Calculations on LiAuI$_3$Br [Pc] (start: r²SCAN) with G₀W₀@r2SCAN yield a minimum direct band gap E$_g$ (G0W0 on r2SCAN) of 1.73 eV and a smallest vertical gap minus band gap by single-shot GW on r2SCAN orbitals of 0.18 eV.
With G₀W₀@r2SCAN, we obtain for GeSi$_2$O$_6$ [I$\bar{4}$2m] a minimum direct band gap E$_g$ (G0W0 on r2SCAN) of 9.25 eV and a smallest vertical gap minus band gap by single-shot GW on r2SCAN orbitals of 0.09 eV.
With G₀W₀@r2SCAN, we obtain for Ba$_2$MgF$_6$ [Fm$\bar{3}$m] a minimum direct band gap E$_g$ (G0W0 on r2SCAN) of 10.93 eV and a smallest vertical gap minus band gap by single-shot GW on r2SCAN orbitals of 0.00 eV.
Calculations on Sr$_3$MoO$_6$ [P2$_1$/c] (start: r²SCAN) with G₀W₀@r2SCAN yield a minimum direct band gap E$_g$ (G0W0 on r2SCAN) of 4.30 eV and a smallest vertical gap minus band gap by single-shot GW on r2SCAN orbitals of 0.17 eV.
With G₀W₀@r2SCAN, we obtain for Be$_2$PdS$_3$ [P4$_2$/mmc] (start: r²SCAN) a minimum direct band gap E$_g$ (G0W0 on r2SCAN) of 2.41 eV and a smallest vertical gap minus band gap by single-shot GW on r2SCAN orbitals of 0.03 eV.
Calculations on Lu$_2$(O$_2$)$_3$ [P6$_3$/mmc] (start: r²SCAN) with G₀W₀@r2SCAN yield a minimum direct band gap E$_g$ (G0W0 on r2SCAN) of 6.40 eV and a smallest vertical gap minus band gap by single-shot GW on r2SCAN orbitals of 0.00 eV.
With G₀W₀@r2SCAN, we obtain for AcMoBO$_6$ [P2$_1$] (start: r²SCAN) a minimum direct band gap E$_g$ (G0W0 on r2SCAN) of 6.51 eV and a smallest vertical gap minus band gap by single-shot GW on r2SCAN orbitals of 0.30 eV.
Calculations on RhGe$_3$P$_3$ [Cm] (start: r²SCAN) with G₀W₀@r2SCAN yield a minimum direct band gap E$_g$ (G0W0 on r2SCAN) of 1.51 eV and a smallest vertical gap minus band gap by single-shot GW on r2SCAN orbitals of 0.18 eV.
With G₀W₀@r2SCAN, we obtain for NaAs [P212121] (start: r²SCAN) a minimum direct band gap E$_g$ (G0W0 on r2SCAN) of 1.46 eV and a smallest vertical gap minus band gap by single-shot GW on r2SCAN orbitals of 0.05 eV.
Calculations on 2H-molybdenum ditelluride [P6$_3$/mmc] (start: r²SCAN) with G₀W₀@r2SCAN yield a minimum direct band gap E$_g$ (G0W0 on r2SCAN) of 1.45 eV and a smallest vertical gap minus band gap by single-shot GW on r2SCAN orbitals of 0.09 eV. Experiment gives it a smallest direct gap of 1.03 eV (room-temperature photoluminescence).
With G₀W₀@r2SCAN, we obtain for vacancy-ordered double perovskite Rb2HfBr6 [Fm-3m] a minimum direct band gap E$_g$ (G0W0 on r2SCAN) of 5.71 eV and a smallest vertical gap minus band gap by single-shot GW on r2SCAN orbitals of 0.00 eV.
Calculations on Sm$_2$ZrS$_5$ [Pnma] with G₀W₀@r2SCAN (remark: 4f levels left out) yield a minimum direct band gap E$_g$ (G0W0 on r2SCAN) of 2.22 eV and a smallest vertical gap minus band gap by single-shot GW on r2SCAN orbitals of 0.00 eV.
With G₀W₀@r2SCAN, we obtain for RbKPd [F$\bar{4}$3m] (start: r²SCAN) a minimum direct band gap E$_g$ (G0W0 on r2SCAN) of 1.87 eV and a smallest vertical gap minus band gap by single-shot GW on r2SCAN orbitals of 0.29 eV.
Calculations on LiBaH3 [Pm-3m] with G₀W₀@r2SCAN yield a minimum direct band gap E$_g$ (G0W0 on r2SCAN) of 4.64 eV and a smallest vertical gap minus band gap by single-shot GW on r2SCAN orbitals of 0.38 eV.
Calculations on PbTeS$_3$ [Pnma] (start: r²SCAN) with G₀W₀@r2SCAN yield a minimum direct band gap E$_g$ (G0W0 on r2SCAN) of 1.04 eV and a smallest vertical gap minus band gap by single-shot GW on r2SCAN orbitals of 0.07 eV.
With G₀W₀@r2SCAN, we obtain for Li$_2$Cd(CO$_3$)$_2$ [R$\bar{3}$] a minimum direct band gap E$_g$ (G0W0 on r2SCAN) of 7.46 eV and a smallest vertical gap minus band gap by single-shot GW on r2SCAN orbitals of 0.88 eV.
With G₀W₀@r2SCAN, we obtain for Ca$_3$AsCl$_3$ [Pm$\bar{3}$m] a minimum direct band gap E$_g$ (G0W0 on r2SCAN) of 3.91 eV and a smallest vertical gap minus band gap by single-shot GW on r2SCAN orbitals of 0.00 eV.
Calculations on AgCoP$_2$Se$_6$ [P$\bar{3}$1c] (start: r²SCAN) with G₀W₀@r2SCAN yield a minimum direct band gap E$_g$ (G0W0 on r2SCAN) of 0.99 eV and a smallest vertical gap minus band gap by single-shot GW on r2SCAN orbitals of 0.00 eV.
Calculations on Li$_{10}$Ti$_3$Si$_2$O$_{15}$ [Cmc2$_1$] (start: r²SCAN) with G₀W₀@r2SCAN yield a minimum direct band gap E$_g$ (G0W0 on r2SCAN) of 7.58 eV and a smallest vertical gap minus band gap by single-shot GW on r2SCAN orbitals of 0.00 eV.
Calculations on LiMgN [P42/mmc] (start: r²SCAN) with G₀W₀@r2SCAN yield a minimum direct band gap E$_g$ (G0W0 on r2SCAN) of 4.19 eV and a smallest vertical gap minus band gap by single-shot GW on r2SCAN orbitals of 0.02 eV. Experimentally, LiMgN (alloy, Fm-3m) has a band gap of 3.2 eV (photoacoustic spectroscopy).
Calculations on antifluorite potassium hexachloroplatinate (start: r²SCAN) with G₀W₀@r2SCAN yield a minimum direct band gap E$_g$ (G0W0 on r2SCAN) of 4.16 eV and a smallest vertical gap minus band gap by single-shot GW on r2SCAN orbitals of 0.00 eV.
With G₀W₀@r2SCAN, we obtain for defect chalcopyrite HgGa2Te4 [I-4] (start: r²SCAN) a minimum direct band gap E$_g$ (G0W0 on r2SCAN) of 1.70 eV and a smallest vertical gap minus band gap by single-shot GW on r2SCAN orbitals of 0.00 eV.
With G₀W₀@r2SCAN, we obtain for strontium metaborate (SrB$_2$O$_4$) [Pbcn] a minimum direct band gap E$_g$ (G0W0 on r2SCAN) of 8.32 eV and a smallest vertical gap minus band gap by single-shot GW on r2SCAN orbitals of 0.08 eV.
Calculations on RbInH$_2$ [I4$_1$/amd] with G₀W₀@r2SCAN yield a minimum direct band gap E$_g$ (G0W0 on r2SCAN) of 1.38 eV and a smallest vertical gap minus band gap by single-shot GW on r2SCAN orbitals of 0.00 eV.